Calculated properties

- RuIr<sub>3</sub>O<sub>8</sub> in Cmmm, orthorhombic: PBE formation energy -0.87 eV/atom
- gamma-GaSe in R3m, rhombohedral: r2SCAN+D3(BJ) volume 24.5 Å³/atom [experimental value: GaSe (P63/mmc): volume 24.13 Å³/atom (diffraction)]
- SrCuHfO<sub>4</sub> in I4mm, tetragonal, under an applied pressure of 10 GPa: PBEsol computed band gap 0.00 eV
- Ge3SSeTe in Cm, +2.4% uniaxial strain along [001]: PBE longest distance from S to its first shell of neighbours 2.546 Å, mean transverse strain -0.462 %
- Heusler ZrCu<sub>2</sub>Al: MS2 density of states within about 0.2 eV of the Fermi level 0.307 states/eV per atom, mean Fermi velocity 7.309 10⁵ m/s
- TaNbSi<sub>2</sub>C<sub>4</sub> in P3m1, trigonal, P3m1 site ordering, fraction of unlike pairs = 10%: PBEsol density 6.470 g/cm³, mean distance to the nearest neighbour 1.962 Å, lattice constant a 3.208 Å, lattice constant c 21.77 Å
- Sn<sub>2</sub>Si<sub>4</sub>C<sub>3</sub>Ge<sub>3</sub> in P3m1, trigonal: PBEsol density of states within about 0.4 eV of the Fermi level 0.220 states/eV per atom
- cubic perovskite BaMoO<sub>3</sub> in Pm-3m, cubic, -2% isotropic strain within the (110) plane: AM05 (remark: doubtful: the k-mesh, or the interpolation on it, may be too coarse) density of states within about 0.2 eV of the Fermi level 0.358 states/eV per atom